Computed values

Q: What does HSE06@PBE give for ordered LiTa$_{0.5}$Nb$_{0.5}$O$_3$ (#146) (-0.75% biaxial strain in the (0001) plane)?
A: The theoretical band-gap energy is 5.98 eV.

Task: estimate the mBJ result for ordered GeS$_{0.2}$Se$_{0.4}$Te$_{0.4}$ (#8) (-1.5% biaxial strain in the (001) plane).
Answer: theoretical band-gap energy 0.27 eV

Q: What does HSE06@PBE give for InAl5N6 (P3m1)?
A: The theoretical band-gap energy is 2.63 eV.

Task: estimate the optB88-vdW result for ordered AgGa$_{0.5}$Al$_{0.5}$S$_2$ (#40) (remark: doubtful: the gap is so narrow that the bands may be crossed or inverted).
Answer: theoretical band-gap energy 0.14 eV

Q: What does HSE06@PBE give for ordered Cd$_{0.25}$Zn$_{0.75}$Se$_{0.75}$Te$_{0.25}$ (#8)?
A: The theoretical band-gap energy is 1.21 eV.

Task: estimate the HSE06@PBE result for BN (#187).
Answer: theoretical band-gap energy 5.65 eV
In the lab, BN (P-6m2) shows an optical gap of 6.04 eV (deep-UV cryogenic micro-photoluminescence of the exciton).

Q: What does DFT (r2SCAN) give for Si$_7$Ge$_3$Sn$_4$ (#44)?
A: The theoretical band-gap energy is 0.00 eV.

Q: What does DFT-PBEsol give for InBNAs (#156)?
A: The theoretical band-gap energy is 0.00 eV.

Task: estimate the WC result for ordered Ba$_{0.5}$Sr$_{0.5}$ZrO$_3$ (#123).
Answer: theoretical band-gap energy 3.22 eV

Q: What does RPBE give for SnGeCO (P3m1)?
A: The theoretical band-gap energy is 0.00 eV.

Task: estimate the HSE06@PBE result for Sb$_2$SiO$_5$ (#36).
Answer: theoretical band-gap energy 3.70 eV

Q: What does DFT-PBEsol give for PtHfS$_2$Se$_2$ (#44)?
A: The theoretical band-gap energy is 0.22 eV.

Task: estimate the PBE0@PBE result for W3MoO12 (Amm2) (-2.4% uniaxial strain along [010]).
Answer: theoretical band-gap energy 2.59 eV

Task: estimate the hybrid DFT (HSE06) result for AlB3As4 (P-43m).
Answer: theoretical band-gap energy 1.51 eV

Q: What does HSEsol give for a sheet of Sb2Ge2S5?
A: The theoretical band-gap energy is 0.97 eV.

Q: What does PBEsol+D3(BJ) give for wurtzite ZnO?
A: The theoretical band-gap energy is 0.72 eV.
Measurements on it find a band gap of 3.2 eV (wurtzite).

Task: estimate the HSE06@PBE result for HgBrI (#115) (on the lattice of HgClI).
Answer: theoretical band-gap energy 1.70 eV
As measured, unstrained HgBrI (alloy, Cmc21) has a band gap of 2.7 eV (approximate absorption edge from UV-vis diffuse reflectance).

Q: What does WC give for SrHfO3 (P4/mbm)?
A: The theoretical band-gap energy is 3.66 eV.
As measured, SrHfO3 (cubic perovskite, Pm-3m) has a band gap of 6.1 eV.

Task: estimate the DFT-PBEsol result for mercury hydride (Hg$_2$H) (#164).
Answer: theoretical band-gap energy 0.00 eV

Q: What does B3LYP give for Si3Ge2Sn (P3m1) (+0.5% biaxial strain in the (0001) plane)?
A: The theoretical band-gap energy is 1.35 eV.

Task: estimate the PW91 result for HfZrCl6 (P312).
Answer: theoretical band-gap energy 0.00 eV

Task: estimate the DFT-PBE result for CuPt-ordered GaP$_{0.5}$As$_{0.5}$ (#160) (-0.75% biaxial strain in the (11-20) plane).
Answer: theoretical band-gap energy 0.72 eV
In experiments on unstrained GaP0.5As0.5 (alloy, F-43m), the band gap is 2.0 eV (300 K).

Task: estimate the DFT-PBE result for SrSc2ZrO6 (P4/mmm).
Answer: theoretical band-gap energy 1.42 eV

Task: estimate the DFT-PBEsol result for ordered W$_{0.25}$Mo$_{0.75}$S$_{1.75}$Se$_{0.25}$ (#156) (+2% biaxial strain in the (0001) plane, other dimensions held).
Answer: theoretical band-gap energy 0.23 eV

Q: What does RPBE give for B2 ScRu (Pm-3m)?
A: The theoretical band-gap energy is 0.00 eV.

Q: What does DFT (LDA) give for SbVSe$_4$ (#187) (+1% uniaxial strain along [11-20])?
A: The theoretical band-gap energy is 0.00 eV.

Task: estimate the HSEsol result for lithium lanthanum niobium oxide (LiLaNb$_2$O$_7$) (#119).
Answer: theoretical band-gap energy 3.02 eV

Task: estimate the DFT-PBE result for cadmium manganese sulfide (CdMnS$_2$) (#122).
Answer: theoretical band-gap energy 1.43 eV
Measurements on Mn0.5Cd0.5S (alloy) find an optical gap of 2.24 eV (powder, direct-gap plot, (αhν)^2, diffuse reflectance Tauc plot).

Task: estimate the hybrid DFT (HSE06) result for lutetium aluminum carbide (LuAl$_3$C$_3$) (#194).
Answer: theoretical band-gap energy 0.72 eV

Task: estimate the DFT-PBE result for W$_2$SO$_9$ (#65).
Answer: theoretical band-gap energy 0.00 eV

Q: What does PBE+D3+SOC give for In2SbBi (P4mm) (at 6 GPa)?
A: The theoretical band-gap energy is 0.00 eV.

Q: What does optB88-vdW give for ordered In$_{0.5}$Ga$_{0.5}$S (#160)?
A: The theoretical band-gap energy is 0.67 eV.